double perovskite lanthanum zinc titanate, (001) facet, outermost layer a half layer of La$_2$O$_2$, subsurface 2 O, ZnTi, 2 O and La$_2$O$_2$, from the bulk band edges by r2SCAN -> E$_{vac}$ − E$_{CBM}$ 1.85 eV
melilite-type Ba$_2$MgGe$_2$O$_7$, Ni substitutional on Mg by r2SCAN with HSE06 band edges -> emission linewidth at 300 K for electron capture by the +1 charge state 0.73 eV
MgCd$_2$Se$_2$S (Cmc2$_1$, orthorhombic), S-site vacancy, growth conditions most conducive to defect formation by r2SCAN+rVV10 with HSE06 band edges (remark: further charges may be stable) -> E$_{form}$ (E$_F$ at midgap) 1.53 eV
MgCdZn2O4 (I-42m), (001) surface, ending in half a plane of Zn over 2 O by r2SCAN -> half the trace of the surface stress tensor (tensile positive) -1.3 N/m
SrMg$_3$TiN$_4$ (I4$_1$/a, tetragonal), La substitutional on Sr, growth conditions most conducive to defect formation by r2SCAN with HSE06 band edges (remark: further charges may be stable) -> E$_{form}$ at the VBM (q = +1) -2.38 eV, E$_{form}$ at the VBM (q = -1) 4.22 eV, E$_{form}$ at the VBM (q = -2) 7.80 eV, E$_{form}$ at the VBM (q = -3) 11.62 eV
Sc$_6$GeTe$_5$ (C2/m, monoclinic), (10-1) facet, outermost layer Sc, subsurface Sc$_4$GeTe$_5$ by r2SCAN -> half the trace of the surface stress tensor (tensile positive) 1.8 N/m
SrSn$_3$S$_4$ (Pm, monoclinic), interstitial H by r2SCAN+rVV10 with HSE06 band edges -> E(1+/1-) - E$_{VBM}$ 0.53 eV, E$_{CBM}$ - E(1+/1-) 0.55 eV
orthorhombic silicon diselenide by r2SCAN+rVV10 -> E$_f$ -0.49 eV per atom [expt.: formation enthalpy -180 kJ/mol, or -0.61 eV/atom (298 K, thermochemical tables)]
Co$_3$Sb$_4$O$_6$F$_6$ (R3, rhombohedral), (10-11) facet, outermost layer F (out of OF), subsurface F, from the bulk band edges by r2SCAN+U -> E$_{vac}$ − E$_{CBM}$ 3.73 eV
Ti$_2$BN (Cmcm, orthorhombic) by r2SCAN -> d$_{NN}$(B–B) 1.78 angstrom, Ti–N nearest-neighbor distance 2.00 angstrom
Ta$_3$TeBr$_7$ (Cm, monoclinic) by r2SCAN+rVV10 -> bulk interlayer spacing 6.73 angstrom, shortest interatomic distance between layers 3.68 angstrom
Ca$_2$Pd$_3$Al (R-3m, rhombohedral), (0001) facet, outermost layer Ca, subsurface 3 Pd by r2SCAN -> WF 2.30 eV
CeHf$_3$O$_8$ (P-1, triclinic) by r2SCAN -> Hf–O nearest-neighbor distance 2.01 angstrom, Ce–O nearest-neighbor distance 2.14 angstrom
CaPdP$_2$O$_7$ (Imma, orthorhombic), Ho substitutional on Ca, growth conditions most conducive to defect formation by r2SCAN with HSE06 band edges -> E$_{form}$ (E$_F$ at midgap) 1.36 eV
scandium monocarbide (ScC) (Pnma, orthorhombic), (100) facet, outermost layer Sc, subsurface Sc and 4 C by r2SCAN -> half the trace of the surface stress tensor (tensile positive) 2.3 N/m
strontium lanthanum gallate (SrLaGaO$_4$) (I4mm, tetragonal), O-site vacancy, Wyckoff site 4b, x = 0, y = 0.5, z = 0.15 by r2SCAN with HSE06 band edges (remark: further charges may be stable) -> no. of unpaired electrons for defect charge +2 0.00, no. of unpaired electrons for defect charge +1 1, no. of unpaired electrons for defect charge 0 0.00
Sr$_x$Ca$_{1-x}$Ta$_2$O$_6$ (x = 0.25) (Pnma, orthorhombic), configurationally random alloy by r2SCAN -> mean nearest-neighbour Sr–O distance 2.56 angstrom, mean nearest-neighbour Ca–O distance 2.49 angstrom
Ba$_2$CrO$_4$ (P2$_1$/c, monoclinic), (001) facet, outermost layer Ba, subsurface O, pattern: 2 of 2 that end so by r2SCAN+U -> Δz of surface Ba (positive away from the slab center) -0.17 angstrom
La$_3$Rh$_7$Zn$_2$ (R-3m, rhombohedral), Rh_Zn + Zn_Rh antisite pair, charge: 0 by r2SCAN -> formation energy of a pair of neighbouring anti-site defects 0.74 eV
GdMg$_3$ (Fm-3m, cubic), (100) facet, outermost layer 2 Mg, subsurface GdMg by r2SCAN -> WF 3.44 eV
iridium(III) sulfide (Ir$_2$S$_3$) (Pbcn, orthorhombic), N substitutional on S, 4c (0, 0.55, 0.25) by r2SCAN with HSE06 band edges -> no. of unpaired electrons for defect charge +1 0.00, no. of unpaired electrons for defect charge 0 1, no. of unpaired electrons for defect charge -1 0.00
Zn$_3$BeSe$_4$ (P-43m, cubic), Al substitutional on Zn by HSE06 -> E(1+/0) - E$_{VBM}$ 2.96 eV, E$_{CBM}$ - E(1+/0) 0.03 eV
Sn2GeF8 (C2/m), (20-1) surface, ending in F over F and 2 F, from the bulk band edges by r2SCAN+rVV10 -> E$_{vac}$ − E$_{CBM}$ 3.37 eV
alpha-alumina (R-3c, rhombohedral), N substitutional on O paired with a F substitutional on O by HSE06 (remark: shallow levels aren't counted) -> lower limit of the stable charge-state range -2 e